Rb2AgSbCl6 [#225] was studied in DFT-LDA, where its mean electron mass equals 0.35 electron masses.

Within optB88-vdW, IrCoGe [#194] (at 6 GPa) is found to have a density of states within about 0.2 eV of the Fermi level of 0.674 states/eV per atom.

W3Mo5N8 [P-3m1] (at 12 GPa) was studied in PW91, where its theoretical band gap equals 0.00 eV.

Hf2InC MAX phase [P63/mmc] (-1.2% uniaxial strain along [1-100]) was studied in GGA-PBE, where its volume equals 17.7 Å³ per atom.

Within PET-OMat-S+D3(BJ) (machine-learned potential), Be2SbI [#156] is found to have a volume of 23.9 Å³ per atom.

In the lab, Cu2TlTe2 (I4/mmm) shows c = 15.21 Å (single crystal, single-crystal X-ray diffraction). Cu2TlTe2 [#139] was studied in GGA-PBEsol, where its density equals 8.287 g/cm³, its mean distance to the nearest neighbour equals 2.778 Å, its lattice constant a equals 3.916 Å, its lattice constant c equals 15.33 Å and its mean distance from the Te site to its 4 nearest neighbours equals 2.601 Å.

Mo2SSe2Te [Cm] was studied in r²SCAN+D3(BJ), where its hole mass (harmonic mean over directions) equals 1.052 m_e.

ordered W0.5Mo0.5B2 [#164] (P-3m1 order with 0% unlike pairs) was studied in MACE-MPA-0 (machine-learned potential), where its elastic constant C44 equals 165.1 GPa, its highest zone-centre vibration of the computed cell equals 858.6 cm⁻¹ and its energy relative to the P-3m1 order with 14% unlike pairs equals 4.023 meV/atom.

Within BLYP, MgGa3 [#221] (on the lattice of LuGa3) is found to have an elastic constant C44 of 3.13 GPa, a Poisson's ratio (Hill average) of 0.438, a longitudinal speed of sound in a polycrystal of 3.034 km/s, a transverse speed of sound in a polycrystal of 1.006 km/s and an elastic Debye temperature of 125.1 K.

Within r2SCAN meta-GGA, PbSnSe2 [#166] is found to have a volume of 28.2 Å³ per atom.

PdCo3 [#166] (-0.75% biaxial strain in the (0001) plane) was studied in WC, where its net moment equals 1.35 μB per atom.

Within MACE-MPA-0 (machine-learned potential), Ni6BAs2 [#189] is found to have an energy of formation of -0.26 eV per atom.